First-principles data

Compound, Symmetry, Case, Theory, Result, measured
VCr2Mn3, "P4/mmm, No. 123", -, MACE-MPA-0 (machine-learned potential), compression modulus 148 GPa, -
TaRuCoAl, Pmmm, -, MACE-MPA-0 (machine-learned potential), formation enthalpy -0.5 eV/atom, -
HfTiPt2Cu2In2, "I-4, No. 82", in the HfTiNi2Cu2In2 lattice, DFT-PBEsol, mean density of states in a window of roughly ±0.4 eV centred on EF 0.478 states/eV per atom, -
C14H16Cl2N2O6, "P-1, No. 2", ε_biax = +1.2% in the (100) plane, rVV10, mh* (harmonic average over directions) 3.564 m_0; ΔE vs. the undeformed cell 0.183 meV atom⁻¹; average in-plane stress (σxx + σyy)/2 (tensile > 0) 0.260 GPa, -
C30H12O4, "P-1, No. 2", under 6 GPa, DSH, calculated bandgap 2.0 eV, "C30H12O4 (P-1): optical gap 2.2 eV (film, UV-vis absorption onset)"
CaLaPd2Pb2, "P-3m1, No. 164", -, DFT-r2SCAN, formation enthalpy -0.7 eV/atom, -
CaPdSi, "P21/c, No. 14", -, HSE12s, mean density of states in a window of roughly ±0.4 eV centred on EF 0.318 states/eV per atom, -
Al4Ti3C6, R-3m, on the lattice of Al4Zr3C6, OFR2, mean density of states in a window of roughly ±0.4 eV centred on EF 0.185 states/eV per atom, -